VReSe4 [P-6m2] was studied in rev-vdW-DF2, where its mean density of states in a window of roughly ±0.2 eV centred on E_F equals 0.763 states/eV per atom, its spin polarization ratio near the Fermi energy equals -7.41 % and its max. atomic spin moment m_s equals 0.544 μB.
Within DFT-LDA, Cd3ZnTe4 [Cm] (-1.5% biaxial strain in the (001) plane) is found to have a m_h* (harmonic average over directions) of 0.186 mₑ, a strain energy E_s of 2.735 meV per atom and a direction-averaged in-plane stress σ_ip (positive for tension) of -0.926 GPa.
ordered W0.5Mo0.5O3 [P21/m] ((001) biaxial strain, ε = +1.5%) was studied in rev-vdW-DF2, where its strain energy E_s equals 4.837 meV per atom and its direction-averaged in-plane stress σ_ip (positive for tension) equals 4.069 GPa.
Within DFT-LDA, ordered Sr0.5Ca0.5ZrO3 [P4/mmm] is found to have a ΔE_f of -3.5 eV per atom.
Within PET-OMat-S (machine-learned potential), FeNi2 [Cmmm] (-0.75% biaxial strain in the (100) plane) is found to have a mean atomic volume of 11 Å³ per atom.
Within PET-OMAD-S (machine-learned potential), ordered Sn0.25Si0.75O2 [C2/m] (at a pressure of 9 GPa) is found to have a mean atomic volume of 9 Å³ per atom.
Within DFT-LDA, ZrSnO4 [Cmmm] is found to have a mean atomic volume of 12 Å³ per atom.
Within DFT (PBE), HfO2 [P42/nmc] (at a pressure of 10 GPa) is found to have a ΔV/V of -4.856 %.
rutile TiO2 ([110]–[001] shear strain: +1.8%) was studied in rigid-ion Morse (force field), where its minimum optical phonon frequency ω_min at the Γ point (imaginary modes negative) equals 224.9 1/cm.
Within WC, an isolated sheet of TiSn3S8 (lattice parameters set to ZrSn3S8 values) is found to have an electron effective mass of 0.42 mₑ.
Within DFT (PBE), Ruddlesden-Popper Sr2TiO4 [I4/mmm] (remark: without LO-TO splitting) is found to have a highest-frequency Γ mode without LO–TO splitting of 537 1/cm. In experiments on it, the highest zone-centre phonon is 578 cm⁻¹ (powder, Raman).
ordered Cd0.5Zn0.5O [P-4m2] ((100) biaxial strain, ε = -1%) was studied in PBEsol+SOC, where its mean atomic volume equals 14 Å³ per atom.
Sn3SSe5 [R3] ((0001) biaxial strain, ε = +1.5%) was studied in LAK, where its electron effective mass equals 0.31 mₑ.
Within DFT (PBEsol), Cu2CN2 [I4/mmm] (-2.25% biaxial strain in the (100) plane, other dimensions held) (remark: without LO-TO splitting) is found to have a highest-frequency Γ mode without LO–TO splitting of 2023 1/cm.
Within DFT (PBEsol), ordered CaCd3Si0.5Ge0.5 [P4mm] (uniaxial strain ∥ [001]: -2.4%) is found to have a computed electronic band gap of 0.0 eV.
An isolated sheet of Sn3CdO4 was studied in HSE06@PBE, where its computed electronic band gap equals 2.4 eV.
BiVTe4 [P-6m2] was studied in DFT-LDA, where its net magnetization equals 0.1 Bohr magnetons per atom.
Within PBE+D3(BJ), an isolated sheet of PbSnAs2 (remark: doubtful) is found to have an electron affinity χ of 3.5 eV.
Within DFT (r2SCAN), wurtzite CdTe [P63mc] is found to have a G_VRH of 13.66 GPa, an E_Hill of 36.80 GPa, a C11 of 59.49 GPa, a C12 of 32.89 GPa and a C13 of 27.07 GPa. In the lab, CdTe (F-43m) shows a shear modulus of 14.2 GPa. In the lab, CdTe (zincblende, F-43m) shows a Young's modulus of 37 GPa.
Within SevenNet-0 (machine-learned potential), HfZr2N3 [I4/mmm] (+1.6% uniaxial strain along [001]) is found to have a mean atomic volume of 12 Å³ per atom.
Within MACE-MPA-0 (machine-learned potential), Mn2CoCuSb2 [P-4m2] (remark: without LO-TO splitting) is found to have a highest-frequency Γ mode without LO–TO splitting of 218 1/cm.
Within PBE+D3(BJ), Mo2S3Te [P3m1] is found to have a computed electronic band gap of 0.3 eV.
ZnIn2TiN4 [P-6m2] was studied in PET-OMat-S (machine-learned potential), where its C44 equals 55.94 GPa, its ν_VRH equals 0.337, its v_L (polycrystal) equals 5.740 km/s, its isotropic aggregate V_S equals 2.848 km/s and its θ_D from the mean sound velocity equals 398.3 K.
A sheet of InS was studied in DFT (PBEsol), where its computed electronic band gap equals 1.6 eV.